At the DFT (PBEsol) level, the (11-20) surface of LuCuNI in P3m1 (3.7 Å film) shows an ionization potential (IP) of 4.30 eV.
According to HSE06 hybrid DFT, an atomically thin sheet of SnSSe in C2/m (2 monolayers) has an ionization potential (IP) of 6.61 eV.
At the rSCAN level, an atomically thin sheet of orthorhombic GeSe (1L) shows an ionization potential (IP) of 4.66 eV. When GeSe (orthorhombic (GeS-type, Pnma)) is measured, the ionisation energy is 5.47 eV (photoemission).
At the DFT (PBEsol) level, the (010) surface of InAl3As4 in Cm (6.1 Å film) shows an ionization potential (IP) of 5.28 eV.
At the DFT (PBE) level, a KH2N(100) slab in P42/ncm (film thickness 12.4 Å) shows an ionization potential (IP) of 3.48 eV.
According to DFT (PBEsol), a wurtzite AlAs(10-10) slab (film thickness 6.9 Å) has an ionization potential (IP) of 5.43 eV. When AlAs (F-43m) is measured, the ionisation energy is 6 eV.
According to DFT (PBE), a GaBP2(11-20) slab in R3m (film thickness 3.5 Å) has an ionization potential (IP) of 5.47 eV.
According to r2SCAN meta-GGA, an ordered ZnS0.4Te0.6(11-20) slab in R3m (film thickness 6.1 Å) has an ionization potential (IP) of 5.73 eV.